DFT results

Task: estimate the DFT-PBE result for ordered In2S1.5Te1.5 (C2/m).
Answer: DOS within ~0.2 eV of EF 0.171 states/eV per atom

Task: estimate the WC result for a two-dimensional crystal of WTe2 (strained +3% along both in-plane axes).
Answer: E_vac − E_CBM 4.08 eV

Measurements on MgO (Fm-3m) find an electronic permittivity of 2.95 (table mostly at 300 K) and a refractive index of 1.74 (at 589 nm).
Q: What does DFT (LDA) give for MgO (Fm-3m)?
A: The average high-frequency dielectric constant is 3.189, the n∞ (orientational average) is 1.786 and the birefringence Δn (ne − no) is 0.000.

As measured, B (R-3m) has a volume of 7.32 Å³/atom (diffraction).
Q: What does DFT-PBEsol give for α-B?
A: The V/N is 7.2 Å³ per atom.

Task: estimate the HSE06@PBE result for Cs2Pb2Cl5Br (Cmmm).
Answer: calculated band gap Eg 2.55 eV

Task: estimate the GW (G0W0 from PBEsol) result for NbKO3 (Pm-3m) ((001) biaxial strain, ε∥ = +2.25%, ε⊥ = 0).
Answer: calculated Eg (direct) 3.117 eV

Q: What does DFT-PBEsol give for Pt2GeSi (P21/m)?
A: The V/N is 15.6 Å³ per atom.

Q: What does MS2 give for In2GaAlN4 (P3m1) (+0.5% biaxial strain in the (0001) plane)?
A: The hole effective mass (harmonic mean over directions) is 0.282 m_e.

Task: estimate the MACE-MPA-0 (machine-learned potential) result for quartz (SiO2) (P3_221).
Answer: relative total energy (P21 phase taken as zero) 8.11 meV atom⁻¹

Q: What does SCAN give for a sheet of WMoSe4 (+2.25% uniaxial strain in its plane, at right angles to a shortest lattice vector)?
A: The E_vac − E_CBM is 3.99 eV.

Task: estimate the PET-OMat-S (machine-learned potential) result for MgBaTe2O7 (Ama2) (uniaxial [100] strain of -3%).
Answer: strain-induced change in total energy 7.503 meV atom⁻¹ and uniaxial normal stress (compression negative) -5.441 GPa

Task: estimate the GFN1-xTB (tight binding) result for zinc blende GaP (F-43m) ([110], [001] shear strain component = +3%).
Answer: strain-induced change in total energy 3.092 meV atom⁻¹ and shear stress 1.480 GPa

Task: estimate the DFT-PBEsol result for InSr2LiSb2 (Pmn2_1) ([010], [001] shear strain component = +2.25%).
Answer: DOS within ~0.4 eV of EF 0.301 states/eV per atom

Q: What does GFN1-xTB (tight binding) give for GaB4P5 (Cm) (+2.4% biaxial strain in the (001) plane, other dimensions held)?
A: The calculated Eg (direct) is 0.799 eV.

Task: estimate the PET-OMat-S (machine-learned potential) result for Zn2Hg3Cd3Se8 (Cmm2) ((001) biaxial strain, ε∥ = +2.4%, ε⊥ = 0) (remark: without LO-TO splitting).
Answer: ω_max(Γ) 179 1/cm

Q: What does DFT-PBE give for NiGeAs (F-43m)?
A: The DOS within ~0.2 eV of EF is 0.573 states/eV per atom, the average Fermi velocity is 6.184 10⁵ m/s, the elastic tensor component C11 is 149.4 GPa, the elastic tensor component C12 is 84.44 GPa and the elastic tensor component C44 is -6.52 GPa.